First-principles data

α-Bi2O3 (P21/c) was studied in PBE0, where its volume per atom equals 17.0 Å^3/atom. Experimentally, it has a volume of 16.51 Å³/atom (diffraction). Within RPBE, orthorhombic Ba4Ru3O10 (Cmce) is found to have a volume per atom of 15.6 Å^3/atom. Zn2MoO4(SeO3) (P21) was studied in DFT-HSE06, where its volume per atom equals 14.4 Å^3/atom. Experimentally, it has a volume of 13.87 Å³/atom (293 K, diffraction). defect chalcopyrite CdGa2S4 (I-4) was studied in OFR2, where its volume per atom equals 22.3 Å^3/atom. Experiment gives it a volume of 22.37 Å³/atom (diffraction). Within rev-vdW-DF2, alpha-MnMoO4 is found to have a volume per atom of 14.1 Å^3/atom. When it is measured, the volume is 14.23 Å³/atom (diffraction). bismuthinite (Bi2S3) was studied in DFT-HSE06, where its volume per atom equals 26.3 Å^3/atom. Measurements on it find a volume of 25.35 Å³/atom (diffraction). Within PBE0, argyrodite-type Ag7AsS6 is found to have a volume per atom of 21.2 Å^3/atom. In the lab, it shows a volume of 20.52 Å³/atom (diffraction). Within DFT-PBEsol, tetragonal ThOTe (P4/nmm) is found to have a volume per atom of 21.1 Å^3/atom. As measured, it has a volume of 21.27 Å³/atom (100 K, diffraction).